Simulation summary

In the lab, GaCuO2 (Pna21) shows an optical gap of 1.47 eV (at an unstated temperature, by diffuse reflectance, on a powder).
Q: What does GLLB-SC give for 2H-GaCuO2 (P6_3/mmc) (-0.8% biaxial strain in the (0001) plane)?
A: The calculated minimum direct band gap is 2.713 eV.

Q: What does PET-MAD-S 1.6 (machine-learned potential) give for ZnCd3S3Se (Pm)?
A: The average volume per atom is 24.6 A^3/atom.